| Formula | Symmetry | Case | Functional | Remark | Mean atomic volume [A^3/atom] | expt. |
|---|---|---|---|---|---|---|
| Ag3O | P-31m, #162 | - | r²SCAN+SOC | - | 15.2 | volume 15.16 Å³/atom (diffraction) |
| AlRu2Sc2 | Immm, #71 | biaxial ε∥ = +0.8%, (001) plane | PET-OMat-S (machine-learned potential) | - | 18.0 | - |
| CGe2Pb5 | I-42m | - | PET-MAD-S 1.6 (machine-learned potential) | - | 30.2 | - |
| BaBi2Na2Sr | P-4m2, #115 | - | PBEsol+D3 | - | 39.0 | - |
| Br2ClRb3 | P-3m1, #164 | - | MACE-MPA-0 (machine-learned potential) | - | 40.7 | - |
| Al3PAs2 | P63mc | -3% uniaxial strain along [1-100] | PET-OMAD-S+D3(BJ) (machine-learned potential) | - | 21.2 | - |
| Cd2HgS2Te | P3m1, #156 | - | PET-OMat-S (machine-learned potential) | - | 29.6 | - |
| BaLiSScSe2 | Cmcm, #63 | - | DFT (r2SCAN) | - | 23.5 | - |
| CaAgMgSi2 | I-4m2 | - | HISS | - | 19.9 | - |
| C2Cr | P6/mmm, #191 | - | DFT (PBEsol) | not the ground state | 7.7 | - |
| Nb2VRh | P4/mmm | - | WC | - | 15.5 | - |
| Al3AsInN2P | Pmm2, #25 | - | MACE-MPA-0 (machine-learned potential) | doubtful: it relaxed to a cell whose proportions differ from the given one's by over 8% | 16.5 | - |